DFT results

[SOGGA] CuAu-ordered In0.5Ga0.5Sb (P-4m2), 1 + 1 superlattice: atomic volume = 31 A^3/atom
[DFT (LDA)] Ba4SeTe3 (Pmmm), -1.6% biaxial strain in the (001) plane: atomic volume = 38 A^3/atom
[DFT-r2SCAN] B20 NiSi (P2_13), -1.2% uniaxial strain along [001]: atomic volume = 11 A^3/atom [measured: unstrained NiSi (Pnma): volume = 12.09 Å³/atom (diffraction)]
[r²SCAN+SOC] Y2Ag (I4/mcm): atomic volume = 28 A^3/atom
[DFT-r2SCAN] SiSn (Pmna): atomic volume = 27 A^3/atom
[optPBE-vdW] ScCu4Cd (F-43m), +1.2% biaxial strain in the (110) plane: atomic volume = 15 A^3/atom
[DFT (LDA)] BaMgTe2 (Cmcm): atomic volume = 35 A^3/atom
[PET-OMat-S (machine-learned potential)] TaRh2Al (P4/mmm): atomic volume = 15 A^3/atom
[DFT-HSE06] Ba5In (P4/mmm), -1.2% biaxial strain in the (100) plane: atomic volume = 57 A^3/atom
[HISS+SOC] CuAsSe (P-3m1): atomic volume = 21 A^3/atom [measured: CuAsSe (Pbcn): volume = 21.29 Å³/atom (diffraction)]
[SevenNet-l3i5 (machine-learned potential)] Cr2O (P-3m1) (remark: not the ground state): atomic volume = 15 A^3/atom
[DFT-PBEsol] Na3BrI2 (I4/mmm): atomic volume = 31 A^3/atom
[DFT-r2SCAN] Be3CdZn3S7 (R3m): atomic volume = 18 A^3/atom
[MACE-MPA-0 (machine-learned potential)] HfHgCu4 (F-43m): atomic volume = 14 A^3/atom
[TM] TaMo2SiC4 (P3m1): atomic volume = 12 A^3/atom
[PET-OMAD-S (machine-learned potential)] Al5C3N (P63mc), +1% uniaxial strain along [11-20]: atomic volume = 11 A^3/atom [measured: unstrained Al5C3N (P63mc): volume = 11.22 Å³/atom (diffraction)]
[DFT-HSE06] Pb2HfZrO6 (P1), at 1.5 GPa: atomic volume = 14 A^3/atom
[DFT-PBEsol] cubic Nb3Sn, +1% uniaxial strain along [111]: atomic volume = 18 A^3/atom [measured: unstrained Nb3Sn (Pm-3n): volume = 18.64 Å³/atom (diffraction)]
[SG4] GaAlN2 (P-4m2), at 2.5 GPa: atomic volume = 11 A^3/atom
[DFT-HSE06] Al4N3P (P3m1), at 12 GPa: atomic volume = 12 A^3/atom
[DFT-HSE06] Mn2HfGeN4 (Cm) (remark: not the ground state): atomic volume = 15 A^3/atom
[DFT-r2SCAN] CaC2-type SrC2, +0.5% biaxial strain in the (100) plane: atomic volume = 19 A^3/atom [measured: unstrained SrC2 (I4/mmm): volume = 19.09 Å³/atom (diffraction)]
[PET-OMat-S (machine-learned potential)] MgZnCd3Te5 (P1): atomic volume = 35 A^3/atom
[DFT-PBEsol] LaNiBi (F-43m): atomic volume = 24 A^3/atom